DFT results

According to HSE06@PBE, In2Ge2O5 [P-3m1] has a calculated E_gap of 1.10 eV.
According to GFN1-xTB (tight binding), trigonal SnSi₅C₃Ge₃ [P3m1, no. 156] (+1% axial strain along [0001] at fixed cross-section) has a calculated E_gap of 0.00 eV.
At the HSE06@PBE level, rhombohedral thallium bismuth sulfide TlBiS₂ [R3̄m, no. 166] (under 1.5 GPa pressure) shows a calculated E_gap of 0.74 eV. In the lab, TlBiS2 (R-3m) at ambient pressure shows a band gap of 0.4 eV.
According to HSE06 hybrid DFT, tetragonal ordered HgS₀.₅Te₀.₅ [P4/mmm, no. 123] has a calculated E_gap of 0.00 eV.
According to DFT-LDA, trigonal Te [P3121] (-2% uniaxial strain along [1-100]) has a calculated E_gap of 0.00 eV. When unstrained Te (P3221) is measured, the band gap is 0.33 eV.
According to HSE06 hybrid DFT, a sheet of PbSnO2 (remark: doubtful: the step to a band edge, which was taken from another method's bands, may not hold here) has a calculated E_gap of 3.34 eV.
At the rev-vdW-DF2 level, VHfTaC3 [P-3m1] (-0.8% uniaxial strain along [0001]) shows a calculated E_gap of 0.00 eV.
At the HSE06@PBE level, trigonal ordered W₀.₅Mo₀.₅Te₂ [P3̄m1, no. 164] (biaxially strained by +1.5% in the (0001) plane, cell otherwise fixed) shows a calculated E_gap of 1.09 eV.